{"compound": "Pb2SeTe", "space_group": "R3m", "method": "DFT-r2SCAN", "volume [Å³ per atom]": 34}
{"compound": "GaPt4Zn3", "space_group": "#139", "method": "PET-OMat-S (machine-learned potential)", "volume [Å³ per atom]": 15}
{"compound": "Nb4GaSb2", "space_group": "I4/mcm", "method": "DFT-PBEsol", "volume [Å³ per atom]": 19}
{"compound": "AgBr4CuZn", "space_group": "#16", "method": "DFT-HSE06", "volume [Å³ per atom]": 29}
{"compound": "Li2RaSe4Sn", "space_group": "#121", "method": "MS-PBEl", "volume [Å³ per atom]": 29}
{"compound": "ordered WS1.5Se0.5", "space_group": "#10", "method": "optB88-vdW", "volume [Å³ per atom]": 19}
{"compound": "ordered Ga0.4Al0.6As", "space_group": "#8", "method": "r²SCAN+D3(BJ)", "volume [Å³ per atom]": 23}
{"compound": "BaS2", "space_group": "#15", "method": "DFT (LDA)", "volume [Å³ per atom]": 27, "experiment": "volume = 29.04 Å³/atom (diffraction)"}
{"compound": "CsLiCdO2", "space_group": "P-1", "method": "DFT-HSE06", "volume [Å³ per atom]": 18}
{"compound": "PdPt5Yb2", "space_group": "#139", "method": "OFR2", "volume [Å³ per atom]": 16}
{"compound": "Al2Co2Cu3", "space_group": "#160", "method": "EAM (force field)", "volume [Å³ per atom]": 13}
{"compound": "Ni7W6", "space_group": "#166", "method": "r²SCAN+rVV10", "volume [Å³ per atom]": 13}
{"compound": "Cu2P2Pr", "space_group": "#129", "method": "PET-OMat-S (machine-learned potential)", "volume [Å³ per atom]": 17}
{"compound": "MoNbS4", "space_group": "#8", "method": "rev-vdW-DF2", "volume [Å³ per atom]": 18}
{"compound": "Ca4F5H3", "space_group": "#215", "method": "DFT-r2SCAN", "volume [Å³ per atom]": 13}
{"compound": "As2PTe3", "space_group": "#8", "method": "r²SCAN+D3(BJ)", "volume [Å³ per atom]": 26}
{"compound": "OSb2Sr4", "space_group": "#107", "method": "MACE-MPA-0 (machine-learned potential)", "remark": "doubtful", "volume [Å³ per atom]": 31}
{"compound": "LiHfRhPb", "space_group": "F-43m", "method": "DFT-HSE06", "volume [Å³ per atom]": 17}
{"compound": "PtS2Sc6", "space_group": "#189", "method": "DFT-HSE06", "volume [Å³ per atom]": 19}
{"compound": "InN3ScY", "space_group": "#59", "method": "PET-OMat-S (machine-learned potential)", "volume [Å³ per atom]": 13}
{"compound": "Cr2Ni5Rh", "space_group": "I4/mmm", "method": "DFT-PBEsol", "volume [Å³ per atom]": 11}
{"compound": "Co5Ni4CuAg2", "space_group": "Cm", "method": "DFT-PBEsol", "volume [Å³ per atom]": 12}
{"compound": "GaIrSc", "space_group": "#189", "method": "PET-OMat-S (machine-learned potential)", "volume [Å³ per atom]": 17}
{"compound": "La2FeRhGe4", "space_group": "Pm", "method": "DFT-PBEsol", "volume [Å³ per atom]": 19}
{"compound": "AsS5ScY5", "space_group": "#1", "method": "r²SCAN+SOC", "volume [Å³ per atom]": 21}
{"compound": "AsCuMg", "space_group": "#186", "method": "DFT-PBEsol", "volume [Å³ per atom]": 16, "experiment": "AsCuMg (P4/nmm): volume = 16.31 Å³/atom (diffraction)"}
{"compound": "Ag4Au4Pd", "space_group": "#139", "method": "MACE-MPA-0 (machine-learned potential)", "volume [Å³ per atom]": 18}
{"compound": "AuPd2Zr2", "space_group": "#63", "method": "PET-OMat-S (machine-learned potential)", "volume [Å³ per atom]": 19}
{"compound": "Cu5SnZn4", "space_group": "#123", "method": "MACE-MPA-0 (machine-learned potential)", "volume [Å³ per atom]": 14}
{"compound": "Y3NiCu2Al3", "space_group": "P-62m", "method": "PET-OMat-S (machine-learned potential)", "volume [Å³ per atom]": 19}
{"compound": "LiO6ScSi2", "space_group": "#15", "method": "DFT-HSE06", "volume [Å³ per atom]": 11, "experiment": "volume = 11.01 Å³/atom (diffraction)"}
{"compound": "TiW4", "space_group": "#87", "method": "MACE-MPA-0 (machine-learned potential)", "volume [Å³ per atom]": 16}